Q: What does DFT-LDA give for Li₂YF₅ (Pmmn, no. 59)?
A: The calculated least direct gap is 7.59 eV.

Q: What does HSE give for LiCa₃Cu₂As₃ (Amm2, no. 38)?
A: The calculated least direct gap is 1.05 eV.

Experimentally, BaNb2O6 (C2221) has a band gap of 3.77 eV (powder, diffuse reflectance).
Task: estimate the HSE result for BaNb2O6 (C2/m).
Answer: calculated least direct gap 5.38 eV

Task: estimate the HSE result for Na₂CdSiO₄ (I4̄2m, no. 121).
Answer: calculated least direct gap 4.50 eV

Task: estimate the r²SCAN result for NaSCN (R3m, no. 160).
Answer: calculated least direct gap 4.73 eV

Task: estimate the HSE result for Nb2OCl7 (Cm).
Answer: calculated least direct gap 2.23 eV

Task: estimate the HSE result for Cs2PoI6 (Fm-3m).
Answer: calculated least direct gap 2.48 eV

Task: estimate the HSE result for ordered Cs₀.₂Li₀.₈Cl (Amm2, no. 38).
Answer: calculated least direct gap 6.77 eV

Q: What does HSE give for SrCa₃N₂Br₂ (Pm, no. 6)?
A: The calculated least direct gap is 3.31 eV.

Measurements on CsTaN2 (Fd-3m) find a band gap of 2.2 eV (powder, diffuse reflectance).
Q: What does HSE give for CsTaN₂ (I4̄2d, no. 122)?
A: The calculated least direct gap is 3.32 eV.

Experiment gives CsH (Fm-3m) a band gap of 4.4 eV (at zero pressure).
Task: estimate the r²SCAN result for rocksalt CsH (Fm3̄m, no. 225).
Answer: calculated least direct gap 2.69 eV

When NaLiZnS2 (alloy, P-3m1) is measured, the band gap is 3.41 eV (UV-Vis transmission).
Q: What does r²SCAN give for NaLiZnS₂ (Amm2, no. 38)?
A: The calculated least direct gap is 2.95 eV.